Computed values

Ge3PbSi2 (C222, no. 21), +3% equibiaxial strain in (010), other strain components zero by PBEsol -> density of states within about 0.4 eV of the Fermi level 0.103 states/eV per atom
CdMg3O4 (Pm-3m, no. 221), +2% equibiaxial strain in (110), other strain components zero by WC -> energy relative to the unstrained cell 9.379 meV/atom, mean in-plane stress, positive in tension 6.615 GPa
AlGaN2 (P3m1, no. 156), +0.8% (0001) biaxial strain by GW (G₀W₀@PBE) -> computed band gap 4.11 eV
CdTe5Zn4 (I-4m2, no. 119) by r2SCAN (remark: doubtful: it includes the strain energy of another functional's geometry) -> formation energy -0.55 eV/atom
zinc-blende AlP (F-43m), +0.8% biaxial strain in the (111) plane by GW (G₀W₀@PBE) -> computed band gap 2.31 eV [observed: unstrained AlP (F-43m): band gap 2.52 eV (0 K, indirect)]
AsCr2P (P-6m2, no. 187) by PBE (remark: without LO-TO splitting) -> highest zone-center phonon 325 cm-1
C4SiTa3 (P-43m, no. 215) by PET-OMat-S (machine-learned potential) -> bulk modulus 199 GPa
ClIIn2 (Amm2, no. 38) by rev-vdW-DF2 -> hole mass (harmonic mean over directions) 0.325 m_e
Mo2S6W (Cm, no. 8) by PBE+D3(BJ) -> hole mass (harmonic mean over directions) 0.759 m_e
monoclinic Ga2S3 (Cc), +6.75% shear strain between [100] and [010] by MACE-MPA-0 (machine-learned potential) -> energy relative to the unstrained cell 6.887 meV/atom, shear stress 1.410 GPa
SrBF4I (F-43m) by revPBE -> computed smallest direct gap 4.580 eV
BaCaTi2O6 (P4mm) by PBE -> formation energy -3.10 eV/atom
LaPd2Ge2 (I4/mmm), +6.75% shear strain between [100] and [001] by r2SCAN -> density of states within about 0.2 eV of the Fermi level 0.506 states/eV per atom, energy relative to the unstrained cell 14.69 meV/atom, shear stress 3.538 GPa
Ni4InBi (F-43m) by PBEsol -> formation energy 0.06 eV/atom
HfN2Ta (P-6m2, no. 187), uniaxial [0001] strain of +1% by PBEsol -> lowest optical phonon at the zone centre (negative if imaginary) 114.6 cm⁻¹
C2SiTi (P3m1, no. 156), external pressure of 3 GPa by r2SCANh -> computed band gap 1.92 eV
Bi2MnTe4, nanosheet by r2SCAN -> ionization potential 5.05 eV
cuprite copper(I) oxide by PBEsol -> volume 12.8 Å³/atom [observed: volume 12.97 Å³/atom (diffraction)]
In2Ga2SSe3 (P3m1), -2.4% biaxial strain in the (0001) plane by PBE+D3(BJ) -> volume 25.2 Å³/atom
Hg3SSeTe (P3m1, no. 156) by Stillinger-Weber (force field) -> elastic constant C44 16.40 GPa, Poisson's ratio (Hill average) 0.351, longitudinal speed of sound in a polycrystal 3.005 km/s, transverse speed of sound in a polycrystal 1.440 km/s, elastic Debye temperature 157.5 K
gamma-Si3N4 (Fd-3m) by PBE (remark: without LO-TO splitting) -> highest zone-center phonon 936 cm-1 [observed: Si3N4 (beta, P63/m): highest zone-centre phonon 1045 cm⁻¹ (ceramic, 300 K, micro-Raman)]
NbMoSe4 (P-6m2), -3.6% biaxial strain in the (0001) plane by WC -> density of states within about 0.2 eV of the Fermi level 0.534 states/eV per atom
AlCMoTi (P-3m1, no. 164), +1% (0001) biaxial strain by PET-OMat-S (machine-learned potential) -> volume 13.9 Å³/atom
As2In3P (I-4m2, no. 119), -1.5% (001) biaxial strain by PBEsol -> energy relative to the unstrained cell 3.096 meV/atom, mean in-plane stress, positive in tension -1.224 GPa
GaMo4Se8 (F-43m, no. 216) by PBEsol -> volume 20.2 Å³/atom [observed: volume 20.26 Å³/atom (diffraction)]
B2NP (P3m1, no. 156), uniaxial [0001] strain of +2% by PBEsol (remark: without LO-TO splitting) -> highest zone-center phonon 909 cm-1
CNbTa (P2/m, no. 10), +0.5% (001) biaxial strain by PET-OMat-S (machine-learned potential) -> energy relative to the unstrained cell 0.882 meV/atom, mean in-plane stress, positive in tension 2.021 GPa
FeNi2O4 (Fd-3m, no. 227), -2.25% (001) biaxial strain by SevenNet-0 (machine-learned potential) -> energy relative to the unstrained cell 4.249 meV/atom, mean in-plane stress, positive in tension -3.007 GPa
CuAu-I ordered InGaAs2 (P-4m2) by PBEsol -> volume 25.5 Å³/atom
Ga4TeSe2S (P3m1) by SevenNet-l3i5+D3(BJ) (machine-learned potential) -> volume 25.4 Å³/atom
AlB3N4 (Pmm2, no. 25) by vdW-DF-cx -> computed smallest direct gap 2.745 eV
FeMoNi2 (P4/mmm, no. 123) by PBE -> lowest optical phonon at the zone centre (negative if imaginary) 136.3 cm⁻¹